DFT results

1. ordered Ge0.75Si0.25 (P3m1): HSE06 theoretical min. direct gap 0.592 eV
2. LaCu4In (F-43m), under biaxial strain of +2% in the (001) plane, other dimensions fixed: HSE06 theoretical min. direct gap 0.545 eV, elastic strain energy 7.720 meV atom⁻¹, ⟨σ∥⟩ (tension positive) 3.446 GPa
3. ordered Ga0.5Al0.5BN2 (Amm2), under biaxial strain of -1.5% in the (001) plane: DD-r2SCANH theoretical min. direct gap 5.287 eV
4. HHgCl3 (P-1), 1.5 GPa: rVV10 theoretical min. direct gap 2.422 eV
5. ordered Ge0.5Si0.5O2 (Cmmm), under biaxial strain of +1.6% in the (010) plane: HSE06 theoretical min. direct gap 4.823 eV
6. SrLi2Te2 (I4/mmm): LDA theoretical min. direct gap 1.581 eV
7. Li2AgBiBr6 (R3), under biaxial strain of +3% in the (0001) plane, other dimensions fixed: HSE06 theoretical min. direct gap 3.997 eV
8. monoclinic HfO2 (P21/c), -2% biaxial strain in the (010) plane: LDA theoretical min. direct gap 4.071 eV; vs experiment: unstrained HfO2 (monoclinic, P21/c): smallest direct gap 5.61 eV (powder, 300 K, diffuse reflectance)